Sn4C3Ge [Amm2, orthorhombic]
functional: MACE-MPA-0 (machine-learned potential)
bulk modulus: 114 GPa

Zn6B2C3O3 [Pmm2, orthorhombic], at 3 GPa
functional: GGA-PBE
lattice constant a: 3.020 Å
lattice constant b: 6.444 Å
lattice constant c: 8.244 Å
density: 5.154 g/cm³
mean distance to the nearest neighbour: 1.755 Å
shortest distance from C to its first shell of neighbours: 1.416 Å

NdFe2Ni6Ge3 [C2/c, monoclinic]
functional: GGA-PBE
volume: 13.4 Å³ per atom

GaAl3O6 [R32]
functional: HSE06@PBE
calculated band gap: 6.29 eV
measured: GaAl3O6 (alloy, R-3c): band gap = 7.88 eV (film, XPS energy-loss onset)

TaCd3 [Pm-3m, cubic]
functional: SCAN
density of states within about 0.2 eV of the Fermi level: 0.341 states/eV per atom
mean Fermi velocity: 5.752 10⁵ m/s

wurtzite SiC, -0.75% biaxial strain in the (10-10) plane
functional: GFN1-xTB (tight binding)
volume: 11.2 Å³ per atom
measured: unstrained SiC (P63mc): volume = 10.34 Å³/atom (diffraction)

MgSO4 [Cmcm, orthorhombic]
functional: GGA-PBEsol
remark: doubtful
hole mass (harmonic mean over directions): 2.101 m_e

Ti2SiGe [P-6m2], +2% biaxial strain in the (11-20) plane, other dimensions held
functional: GGA-PBEsol
remark: doubtful
density of states within about 0.2 eV of the Fermi level: 0.528 states/eV per atom

KLaHf2O6 [Fm-3m, cubic]
functional: r²SCAN
Poisson's ratio (Hill average): 0.260
longitudinal speed of sound in a polycrystal: 6.484 km/s
transverse speed of sound in a polycrystal: 3.691 km/s
elastic Debye temperature: 508.3 K

Ta2O5 [Cmmm, orthorhombic], +2% biaxial strain in the (100) plane
functional: r²SCAN
calculated smallest direct gap: 3.123 eV
measured: unstrained Ta2O5 (Amm2): band gap = 4.0 eV (powder, diffuse reflectance)

Pb2HfTiO6 [P4/mmm, tetragonal]
functional: DFT-LDA
electron effective mass: 0.27 electron masses

SnO2 [Imma, orthorhombic]
functional: PBE+D3
remark: doubtful: it includes the strain energy of another functional's geometry
formation energy: -1.33 eV per atom
measured: SnO2 (tetragonal, P42/mnm): formation enthalpy = -581 kJ/mol (293 K)

Ge3Si3N8 [P-6, hexagonal]
functional: GGA-PBEsol
remark: without LO-TO splitting
highest zone-center phonon: 977 cm⁻¹

ilmenite-type MgSnO3 [R-3]
functional: r2SCAN+D3(BJ)
volume: 11.2 Å³ per atom

HfNbAs4 [Cm]
functional: PET-OMat-S (machine-learned potential)
remark: without LO-TO splitting
highest zone-center phonon: 243 cm⁻¹

Hf2TeSeS2, free-standing 2D crystal, +1% biaxial strain in its plane
functional: r²SCAN
ionization energy: 5.93 eV

L12 Pt3In
functional: GGA-PBE
elastic constant C44: 85.42 GPa
Poisson's ratio (Hill average): 0.347
longitudinal speed of sound in a polycrystal: 4.076 km/s
transverse speed of sound in a polycrystal: 1.975 km/s
elastic Debye temperature: 258.6 K
measured: Debye temperature = 272 K (Cu3Au type, calorimetric, extrapolated to 0 K)

brookite (TiO2)
functional: GGA-PBE
calculated band gap: 2.34 eV
measured: band gap = 3.0 eV (brookite)

InGaAl2O6 [R32, rhombohedral], R32 order with 100% unlike pairs
functional: mBJ
remark: doubtful
hole mass (harmonic mean over directions): 2.748 m_e

TiTaAl2 [P3m1, trigonal], +2.4% biaxial strain in the (0001) plane
functional: EAM (force field)
remark: doubtful: it relaxed to a cell whose proportions differ from the given one's by over 8%
energy relative to the unstrained cell: 9.604 meV/atom
mean in-plane stress, positive in tension: 3.308 GPa

zinc-blende InSb [F-43m, cubic], -2% biaxial strain in the (111) plane
functional: GGA-PBE
energy relative to the unstrained cell: 7.472 meV/atom
mean in-plane stress, positive in tension: -1.702 GPa

Se5S [P1, triclinic], -1% uniaxial strain along [001]
functional: DFT-LDA
electron effective mass: 0.10 electron masses

GeBiSbTe4, sheet, +2.4% biaxial strain in its plane
functional: HSE
calculated band gap: 0.39 eV

cubic BaTiO3
functional: PBE0
calculated smallest direct gap: 4.038 eV
measured: band gap = 3.41 eV (thermal gap from high-temperature equilibrium conductivity (above 600 C), conductivity minimum vs PO2)

TiSn2O6 [C2]
functional: r²SCAN
volume: 12.7 Å³ per atom

AlGaP2 [P3m1, trigonal], +2% biaxial strain in the (0001) plane
functional: GGA-PBE
volume: 21.5 Å³ per atom

tetragonal perovskite PbTiO3
functional: GGA-PBE
energy relative to the I4/m structure: -4.67 meV/atom

W2MoVS8 [Pmm2, orthorhombic]
functional: GFN1-xTB (tight binding)
remark: without LO-TO splitting
highest zone-center phonon: 435 cm⁻¹

PbZrS2F2 [P4mm, tetragonal]
functional: GGA-PBEsol
volume: 16.8 Å³ per atom

PdAuSn2 [P-3m1, trigonal], -1% uniaxial strain along [0001]
functional: GGA-PBEsol
volume: 20.9 Å³ per atom

HgCd2STe2 [P3m1, trigonal], on the lattice of HgZn2STe2
functional: HSE
calculated smallest direct gap: 0.465 eV

β-CrPO4, -1.5% biaxial strain in the (001) plane
functional: GGA-PBEsol
remark: not the ground state
volume: 10.1 Å³ per atom
measured: unstrained CrPO4 (Imma): volume = 11.74 Å³/atom (diffraction)